DFT results

Task: estimate the PBEsol result for monoclinic CsRbBr$_4$ (cesium rubidium bromide) [C2/m, #12].
Answer: V/N 42.3 A^3/atom

Task: estimate the TM result for hexagonal Sc$_2$MoB$_6$ (scandium molybdenum boride) [P6/mmm, #191].
Answer: formation energy per atom -0.86 eV per atom

Task: estimate the r2SCAN result for trigonal Pd$_3$PtAg$_2$S$_6$ (palladium platinum silver sulfide) [P-3m1, #164] (8 GPa).
Answer: V/N 16.9 A^3/atom

Q: What does MACE-MPA-0 (machine-learned potential) give for tetragonal Mn-Pt compound Mn$_3$Pt [P4mm, #99] (remark: not the ground state; doubtful)?
A: The V/N is 13.5 A^3/atom.
In the lab, Mn3Pt (Pm-3m) shows a volume of 14.08 Å³/atom (diffraction).